Simulation summary

compound	space group	case	theory	remark	result	experiment
MgRh₅Ta₄	#123	neutral tantalum vacancy defect (Vac_Ta) (site 2 of 2), 40-site supercell	TM	-	density of states within about 0.4 eV of the Fermi level 0.745 states/eV per atom	-
Mn₇N₂Pd	#123	-	PBEsol	doubtful	lattice constant a 3.697 Å; lattice constant c 7.675 Å	-
Ge₂HfTiV₂	#107	magnesium substituting for titanium (Mg_Ti), site fraction 1/5	PBEsol	-	density of states within about 0.4 eV of the Fermi level 0.620 states/eV per atom	-
Sn₂Ta	#140	(101)-oriented surface, 6.5 Å slab	HSE06	-	theoretical band gap 0.00 eV	-
CuTaTi	#129	neutral titanium vacancy defect (Vac_Ti), pure-element reservoirs, 24-atom supercell	MACE-MPA-0 (machine-learned potential)	-	defect formation energy 2.61 eV	-
As₂O₆Ra	#162	neutral oxygen vacancy defect (Vac_O), 27-site supercell	HSE06	-	theoretical widest gap near the Fermi level 2.654 eV; theoretical gap between filled and empty levels 2.654 eV	-
Er	P63/mmc	-	PBEsol	-	volume 30.7 Å³ per atom	volume = 30.50 Å³/atom (43 K, diffraction)
CdInSbSe	-	(11-20) film, about 9 Å thick (on the ordered crystal's own axes), with Bi for the outermost Sb	PBEsol	-	mean distance to the nearest neighbour 2.674 Å; height between the outermost atoms 7.978 Å; distance from a replaced site to the nearest atom of the rest of the film 2.843 Å	-
InLa₆Zn	#139	(100)-oriented surface, 7.9 Å slab	HSE06	-	theoretical band gap 0.00 eV	-
InMg₃Pd	#12	(100)-oriented surface, 10.2 Å slab	r2SCAN	-	surface energy 0.74 J/m²	-
Ag₅Pt₇	#10	zinc substituting for silver (Zn_Ag) (next to 5 Ag and 7 Pt), site fraction 1/10	SOGGA	doubtful: it includes the strain energy of another functional's geometry	substitution energy -1.01 eV	-
BaCa2Sn	Cmcm	(001) surface, 9.0 Å film	rev-vdW-DF2	-	work function 2.53 eV	-
Au₂CaCuIn₃Y₂	#38	(110)-oriented surface, 7.1 Å slab	LDA	doubtful	density of states within about 0.2 eV of the Fermi level 0.542 states/eV per atom	-
ordered BaSe₀.₅Te₀.₅	#59	-	PBEsol	-	energy of formation -1.92 eV per atom	-
GaPSe₄	#112	tellurium substituting for selenium (Te_Se), site fraction 1/32	HSE06+D3(BJ)	-	theoretical widest gap near the Fermi level 2.243 eV; theoretical gap between filled and empty levels 2.243 eV	-
BaCa₂MgSe₄	#63	bromine substituting for selenium (Br_Se) (next to 4 Ca), site fraction 1/16	r2SCAN	-	lattice constant a 4.289 Å; lattice constant b 14.36 Å; lattice constant c 14.70 Å; mean distance from the doped site to its 4 nearest neighbours 3.057 Å; change in volume per atom 0.004 %	-
CoRh₂Ru₂	#71	-	r2SCAN	-	density of states within about 0.4 eV of the Fermi level 1.052 states/eV per atom; spin polarisation near the Fermi level -6.29 %; largest spin moment on one atom 1.604 μB	-
chalcopyrite CdP₂Sn	#122	magnesium substituting for tin (Mg_Sn), site fraction 1/8	r2SCAN+D3(BJ)-ATM	-	theoretical widest gap near the Fermi level 0.974 eV; theoretical gap between filled and empty levels 0.000 eV	undoped CdP2Sn (I-42d): band gap = 1.17 eV
CuAgMnSiS4	I-4	-	WC	-	net moment 0.62 μB per atom	-
Sn3Si2CGe4	C2	-	GFN1-xTB (tight binding)	-	energy of mixing from Si5CGe4 and Sn5CGe4 in the I-4 structure -88.07 meV/atom	-
AlCa₂Cu₄Ge₃	#21	-	HSE06	-	density of states within about 0.4 eV of the Fermi level 0.329 states/eV per atom	-
Sr4Mg5La	P4/mmm	(101) surface, 12.0 Å film	HSE06	-	density of states within about 0.2 eV of the Fermi level 0.859 states/eV per atom	-
Cl₆IrNaRb₂	#164	(112̄0)-oriented surface, 14.0 Å slab	BLYP	-	electron affinity 3.16 eV	-
Co₂Ir	#12	(001)-oriented surface, 11.6 Å slab	r2SCAN	-	work function 5.08 eV	-